DFT results

1. rhombohedral CdAg2AuSc4 [R-3m]: HSE12s average volume per atom 20.6 Å^3/atom
2. orthorhombic Au4Pd [Immm]: r²SCAN average volume per atom 17.0 Å^3/atom
3. orthorhombic CoMoWTi [Imm2]: EAM (force field) average volume per atom 15.3 Å^3/atom
4. tetragonal PtPdNi2Si2 [P4mm], 1:1 superlattice: r²SCAN average volume per atom 12.6 Å^3/atom
5. orthorhombic Cd2Pb4Se3S3 [Pmmm], 1:1 superlattice: PET-OMAD-S (machine-learned potential) average volume per atom 25.0 Å^3/atom
6. orthorhombic CoFeMn [Cmme], 2:2 superlattice: MEAM (force field) average volume per atom 11.6 Å^3/atom
7. tetragonal Au2PdCuPt2Ti2 [P-4m2], 1:1 superlattice: PBEsol average volume per atom 14.9 Å^3/atom
8. hexagonal CdZnFr2As2 [P-6m2], 1:1 superlattice: PBEsol average volume per atom 33.0 Å^3/atom
9. orthorhombic Al2CuCo2Ti [Amm2]: PET-OMat-S (machine-learned potential) average volume per atom 12.7 Å^3/atom
10. cubic AlLu3O [Pm-3m]: SevenNet-l3i5 (machine-learned potential) average volume per atom 19.4 Å^3/atom
11. orthorhombic ZnIr2YLa [Pmmm], 1:1 superlattice: r²SCAN average volume per atom 21.0 Å^3/atom
12. tetragonal Ni2YSi2 [P4/nmm]: r2SCAN+rVV10 average volume per atom 14.6 Å^3/atom; vs measured: Ni2YSi2 (I4/mmm): volume = 14.97 Å³/atom (diffraction)
13. orthorhombic RbKBr2F2 [Cmmm], 1:1 superlattice: PBEsol average volume per atom 24.9 Å^3/atom
14. ZrS [P63/mmc]: GFN1-xTB (tight binding) average volume per atom 19.9 Å^3/atom; vs measured: ZrS (P4/nmm): volume = 19.88 Å³/atom (diffraction)
15. orthorhombic SnCoCuAg [Pmmm]: SevenNet-0 (machine-learned potential) (remark: doubtful: it relaxed to a cell whose proportions differ from the given one's by over 8%) average volume per atom 15.5 Å^3/atom
16. trigonal GaBaSb [P3m1]: SevenNet-0+D3(BJ) (machine-learned potential) (remark: doubtful: it relaxed to a cell whose proportions differ from the given one's by over 8%) average volume per atom 31.5 Å^3/atom